DFT results

r2SCAN predicts that a (103) slab of SiW (P4/nmm) has an E_vac − EF of 4.50 eV.

r2SCAN predicts that Al6Mg4O12Se (I-43m) has a bulk modulus of 107 GPa.

r²SCAN+rVV10 predicts that a neutral bismuth vacancy defect in Bi2PbTe7 (P-3m1) (Bi-rich regime) has a ΔEf of 2.15 eV.

PBEsol gives Ni2TaSi (P63/mmc) an E_form of -0.59 eV atom⁻¹.

r2SCAN predicts that K2O7SnZr2 (Pnma) has a modulus of elasticity in shear of 46 GPa and an E of 117 GPa.

r2SCAN gives BaYCuTe3 (Cmcm) a volume of 31.5 Å³ per atom. Experimentally, BaYCuTe3 (Cmcm) has a volume of 30.44 Å³/atom (diffraction).

RPBE gives CuS4Zn3 (I-42m) (slab: large) a COOH adsorption energy (RPBE) of -0.65 eV, a HCOO adsorption energy (RPBE) of 0.13 eV and a ΔE_COOH* − ΔE_HCOO* calculated with RPBE of -0.78 eV.

r2SCAN gives CrReB4 (Pmma) a total magnetic moment per atom of 0.00 μB/atom.

HSE06 gives ordered Hf0.5Zr0.5O2 (P2_1/c) a calculated bandgap energy of 5.39 eV.

r2SCAN predicts that AlAsGe13Hf6O42 (P-1) has a volume of 13.7 Å³ per atom.

r2SCAN predicts that Mg2P2Sr (P-3m1) has a volume of 23.2 Å³ per atom.

r2SCAN predicts that O7Sn3Zn (P-1) has an E_form of -1.76 eV atom⁻¹.

r2SCAN gives Ba4CsHf2O16Ta3 (P4/mmm) a crystallographic density Dx of 7.69 g cm⁻³, an E_hull (compound itself excluded from the hull) of 27 meV/atom and a cohesive energy (E_coh) of 6.83 eV atom⁻¹.

r2SCAN gives InGa3Se5 (P1) a volume of 27.7 Å³ per atom.

r2SCAN gives Nb5C4 (I4/m) a modulus of elasticity in shear of 163 GPa and an E of 404 GPa.

r²SCAN+rVV10 predicts that sulfurous anhydride (Aea2) has a volume of 17.0 Å³ per atom. In experiments on it, the volume is 18.45 Å³/atom (143 K, diffraction).

r2SCAN predicts that SmTiO2N (P21) (remark: 4f moments left out) has a total magnetic moment per atom of 0.00 μB/atom.

HSE06 predicts that Hf2N2Te (Immm) has a calculated minimum direct band gap of 1.64 eV and a calculated SOC-corrected band gap of 1.54 eV.

r²SCAN+D4 gives Hf2TiS6 (P-3m1) a total magnetic moment per atom of 0.00 μB/atom.

r2SCAN predicts that BIr28Zn28 (C2/m) has a crystallographic density Dx of 15.22 g cm⁻³, an E_hull (compound itself excluded from the hull) of 31 meV/atom, a cohesive energy (E_coh) of 4.53 eV atom⁻¹ and a total DOS at the Fermi energy of 0.35 per eV per atom.

r2SCAN predicts that BrLi5Te2 (Imm2) has a total magnetic moment per atom of 0.00 μB/atom.

r²SCAN+D4 predicts that emplectite BiCuS2 has an E_form of -0.37 eV atom⁻¹. Measurements on it find a formation enthalpy of -138.2 kJ/mol (298 K, EMF).

r²SCAN+rVV10 predicts that In11RbSc12Se36Ta4 (P-6m2) has a calculated bandgap energy of 0.60 eV.

r2SCAN gives Li17MnN6 (Immm) a volume of 11.0 Å³ per atom.